compound; symmetry; method; result; lab value
potassium hydroxide; P21/c, monoclinic; RPBE; volume 20.1 Å³ per atom; volume = 14.04 Å³/atom (diffraction)
GdB6; Pm-3m; optB88-vdW; spin magnetic moment of Gd 6.75 μB; ordered moment = 6.9 μB (for Gd, neutron diffraction)